orthorhombic TiGeTe4 in Cmc21, orthorhombic; r2SCAN+rVV10; ΔHf: -0.43 eV/atom
monoclinic Co3Ge2O5Cl4 in Cm, monoclinic; r2SCAN+U+rVV10 (remark: the magnetic order is undecided); magnetization M: 0.64 μ_B/atom
tetragonal SrRh4Si3 in P4/mmm, tetragonal; r²SCAN; theoretical energy gap: 0.00 eV
trigonal Na3Ta8N12(0001) slab in P-31m, trigonal; r²SCAN; γ_surf: 1.18 J m⁻²
BeZrN2 in P3m1; r²SCAN; crystallographic density Dx: 5.00 g/cc; cohesive energy: 6.14 eV/atom
cubic NbPtAl(100) slab in F-43m, cubic; r²SCAN (remark: may be polar); γ_surf: 2.48 J m⁻²
tetragonal Mn4NiBi2 in I4/mcm, tetragonal; r²SCAN; maximum local moment m_max: 3.82 μB; spontaneous magnetization: 1.38 T; magnitude of the spin polarisation P at the Fermi energy: 99 %; energy change from FM to the most stable non-FM ordering: 58 meV per magnetic atom
Nb2GeC MAX phase in P63/mmc; r²SCAN; ΔHf: -0.60 eV/atom
KTaN2 in P4/nmm, (001) surface; r2SCAN+rVV10; ionization energy: 3.00 eV
Co3TeO8 in R-3m; r2SCAN+rVV10 (remark: the magnetic order is undecided); magnetization M: 0.00 μ_B/atom
L12 YIn3; r²SCAN; atomic volume: 24.6 Å3/atom [experiment: volume 24.33 Å³/atom (diffraction)]
monoclinic Eu4WO7 in P21, monoclinic; HSE06; magnetization M: 2.33 μ_B/atom
Co4B6O13 in I-43m; r2SCAN+U; magnetization M: 0.00 μ_B/atom
Zn2Ti3Se2S6 in P43212; r2SCAN+rVV10; crystallographic density Dx: 3.90 g/cc; cohesive energy: 4.43 eV/atom
hexagonal Ti7In2B12 in P-6m2, hexagonal; PBEsol; bulk modulus B0: 204 GPa
monoclinic Ni3RhPt2 in P2/m, monoclinic; r²SCAN; crystallographic density Dx: 14.34 g/cc; E_hull (compound itself excluded from the hull): 20 meV/atom; N(EF): 1.06 per eV per atom
tetragonal B2CS in I-42d, tetragonal; r²SCAN; ΔHf: -0.23 eV/atom
monoclinic Gd8Ta7ReO32 in C2, monoclinic; r²SCAN (remark: the magnetic order is undecided); maximum local moment m_max: 6.88 μB; spontaneous magnetization: 0.04 T; energy change from FM to the most stable non-FM ordering: -2 meV per magnetic atom
rhombohedral Li3Ca3Pr3Mg17Zn3 in R3m, rhombohedral; r²SCAN (remark: 4f moments left out; the magnetic order is undecided); maximum local moment m_max: 0.06 μB; spontaneous magnetization: 0.01 T; magnitude of the spin polarisation P at the Fermi energy: 3 %; energy change from FM to the most stable non-FM ordering: 0.0 meV per magnetic atom
rhombohedral CaPb2Y7Bi6Te24 in R3m, rhombohedral; r2SCAN+rVV10; ΔHf: -0.90 eV/atom
orthorhombic NaGaO2 in Pnma, orthorhombic; HSE06; theoretical energy gap: 4.26 eV
tetragonal Nb2B(211) slab in I4/mcm, tetragonal; r²SCAN; work function φ: 4.32 eV
tetragonal LiBa2LuH4O2 in P4/mmm, tetragonal; r²SCAN; theoretical energy gap: 3.22 eV
CdBe3Se4 in P21; r2SCAN+rVV10; atomic volume: 19.4 Å3/atom
CuNbO3 in C2/m; r²SCAN; atomic volume: 14.4 Å3/atom [experiment: volume 13.54 Å³/atom (diffraction)]
GaZr4N4 in P4mm; r²SCAN; crystallographic density Dx: 6.87 g/cc; E_hull (compound itself excluded from the hull): 89 meV/atom; cohesive energy: 6.62 eV/atom; N(EF): 0.30 per eV per atom
monoclinic Ca2MnWO6 in P21/c, monoclinic; r2SCAN+U; crystallographic density Dx: 5.72 g/cc; E_hull (compound itself excluded from the hull): -17 meV/atom
tetragonal InPO4 in I41/amd, tetragonal; r²SCAN; clamped-ion permittivity ε∞ computed with the r2SCAN functional: 3.24
cubic Mg3CoO4 in Pm-3m, cubic; r2SCAN+U+rVV10; ΔHf: -2.60 eV/atom
tetragonal Nb5GaAs2 in I4/mcm, tetragonal, interstitial O atom (O_i); r²SCAN; change in the cell's net magnetic moment due to a single oxygen interstitial: 0.00 μB
α-AgSO4 in C2/c, monoclinic; HSE06; theoretical lowest direct bandgap: 1.95 eV; theoretical band gap with SOC: 1.86 eV
Li2Si4O9 in C2/c; r²SCAN; crystallographic density Dx: 2.44 g/cc; E_hull (compound itself excluded from the hull): 5 meV/atom; cohesive energy: 6.06 eV/atom